Calculated properties

As measured, ScNbO4 (monoclinic wolframite-type, P2/c) has a band gap of 4.8 eV (powder, UV-vis diffuse reflectance). When ScNbO4 (scandium niobium oxide) (I41md) is calculated with G0W0 with the Bethe-Salpeter equation (from r2SCAN) (remark: estimated for the indirect exciton, with the direct one at 3.90 eV), the computed G0W0+BSE optical gap is 3.72 eV.

We ran DFT-r2SCAN on CrMn5Al2Si10 (P2) and found that its ΔE_f is -0.20 eV atom⁻¹.

We ran Eliashberg theory (on r2SCAN's linear response, with PBEsol's spin-orbit correction) on YTe (yttrium telluride) (P63/mmc) (spin-orbit: if heavy) and found that its r2SCAN superconducting coherence length in the clean limit, including any spin-orbit correction is 2904 nm and its λ_ep⟨(ħω)²⟩ in r²SCAN, including any correction for spin–orbit coupling is 65 meV².

We ran DFT-r2SCAN on the (0 6 1) facet of C49 Si2Zr and found that its surface energy is 1.51 J/m^2.

We ran r2SCAN+rVV10 on MgPtS3 (magnesium platinum sulfide) (R-3) and found that its calculated density is 5.65 g cm⁻³, its decomposition energy (negative if stable) is 132 meV per atom and its cohesive energy is 4.25 eV atom⁻¹.

Measurements on BeAl2O4 (Pnma) find a volume of 8.16 Å³/atom (diffraction). We ran DFT-r2SCAN on BeAl2O4 (Pnma) and found that its V/N is 8.1 Å³ per atom.

We ran Boltzmann equation in the hybrid HSE06 on Al4O12Si3 (I-42d) (temperature: 300) and found that its average lattice thermal conductivity at 300 K from the Boltzmann transport equation (HSE06) is 19.91 W/(m K), its phonon thermal conductivity κ_ph in the direction where it is lowest, from the Boltzmann equation with HSE06 at 300 K is 15.53 W/(m K), its ratio of κ_L along the most conductive direction to that along the least conductive at 300 K (Boltzmann transport, HSE06) is 1.42, its average phonon linewidth-to-frequency ratio at 300 K from the Boltzmann transport equation with HSE06 is 0.68 % and its κ_C/(κ_P + κ_C) at 300 K (phonon BTE, HSE06) is 5.02 %.

When the (01-14) surface of Bi2GaAsTe6 (P3m1) is calculated with r2SCAN+rVV10, the surface energy is 0.35 J/m^2.

When GdLu3O6 (gadolinium lutetium oxide) (R3) is calculated with DFT-r2SCAN, the computed derivative of the energy gap with respect to ln V is 0.53 eV, the bandgap shift per unit pressure is -3.5 meV per GPa, the computed volume deformation potential of the minimum direct band gap is 0.53 eV and the relative increase in magnetic moments upon 1% volume expansion is 0.02 %.

Experiment gives CuLa2O4 (Cmce) a volume of 13.63 Å³/atom (diffraction). We ran r2SCAN+U on T′-CuLa2O4 and found that its V/N is 14.4 Å³ per atom.

When AcPb3 intermetallic (R-3m) is calculated with DFT-r2SCAN, the ΔE_f is -0.49 eV atom⁻¹.

We ran DFT-PBEsol on BaBeGe (barium beryllium germanide) (P63/mmc) and found that its computed E_g is 0.00 eV.

When chalcopyrite Sb2SiZn (temperature: 600, bands: hse06, carriers: holes, doping: 19) is calculated with AMSET without the carriers' screening of phonons (r2SCAN's bands fitted to HSE06's, with spin-orbit coupling), the 1/τ_POP (holes, pure crystal, 600 K) is 9.0 per ps and the Seebeck coefficient calculated with AMSET at 600 K and a hole concentration of 10¹⁹ cm⁻³ is 314 μV/K.

When LaNbO4 (lanthanum niobium oxide) (I41/a) is calculated with DFT-r2SCAN, the ΔE_f is -3.44 eV atom⁻¹.

We ran phonons alone in PBEsol, with the spins held in order, at 300 K on Co2Ni (Pnma) and found that its phonon-limited electrical resistivity at 300 K is 2.44 μΩ cm and its electronic mean free path ℓ (300 K, phonon scattering only) is 63.6 nm.

We ran DFT-r2SCAN on Lu3ZnAs3Te (I-43m) and found that its shear modulus is 38 GPa and its modulus of elasticity is 93 GPa.

We ran r2SCAN+rVV10 on ordered Ge0.5Si0.5Se (P21/m) and found that its V/N is 25.4 Å³ per atom.

When Lu4Se3Si (I4/mmm) is calculated with DFT-r2SCAN, the calculated density is 8.87 g cm⁻³, the decomposition energy (negative if stable) is -36 meV per atom, the cohesive energy is 5.34 eV atom⁻¹ and the DOS(E_F) is 0.30 per eV per atom.

In experiments on GeSe (Pnma), the formation enthalpy is -50.3 kJ/mol, or -0.26066 eV/atom (298.15 K). We ran optB86b-vdW on GeSe (P21/m) and found that its ΔE_f is -0.24 eV atom⁻¹.

We ran DFT-r2SCAN on the (3 0 1) facet of skutterudite CoSb3 (ISPIN = 1) (remark: may be polar) and found that its surface energy is 1.04 J/m^2.

We ran DFT-r2SCAN on the (1 1 0) facet of Nb2Ru6B (niobium ruthenium boride) (Fm-3m) and found that its vacuum work function is 4.20 eV.

We ran DFT-r2SCAN on Ru2Rh2BeSi2 (ruthenium rhodium beryllium silicide) (Pnma) and found that its shear modulus is 113 GPa and its modulus of elasticity is 294 GPa.

We ran strained cells' stresses (r2SCAN+rVV10) on BiRh3S6 (P-31c) (temperature: 900, bands: hse06, carriers: holes, doping: 19) and found that its AMSET input longitudinal modulus is 125 GPa.

When the (10-12) facet of InAlO3 (indium aluminum oxide) (P63/mmc) is calculated with r2SCAN+rVV10, the surface energy is 1.69 J/m^2.

We ran DFT-r2SCAN on As2O7Si2 (P3) and found that its V/N is 15.9 Å³ per atom.

When As4BrCl4Ga4Ge2H5 (P3m1) is calculated with r2SCAN+rVV10, the ΔE_f is -0.49 eV atom⁻¹.

We ran isotropic Eliashberg theory in r2SCAN on Ti2NbC2 (C2/c) and found that its isotropic Eliashberg T_c is 0.6 K.

We ran DFT-r2SCAN on ZrSnTe3 (Fddd) and found that its computed minimum direct energy gap is 0.78 eV.

We ran DFT-r2SCAN on YAg3 intermetallic (Pmmn) and found that its calculated density is 8.53 g cm⁻³, its decomposition energy (negative if stable) is 12 meV per atom, its cohesive energy is 3.43 eV atom⁻¹ and its DOS(E_F) is 0.41 per eV per atom.

We ran r2SCAN+rVV10 on distorted perovskite HfS3Sr and found that its magnetic moment is 0.00 μB/atom.

We ran DFT-r2SCAN on Ba2MgPd6 intermetallic (Fm-3m) and found that its magnetic moment is 0.00 μB/atom.

We ran DFT-r2SCAN on the (3 3 1) facet of NiCuBe2 intermetallic (Fm-3m) (ISPIN = 1) and found that its vacuum work function is 4.79 eV.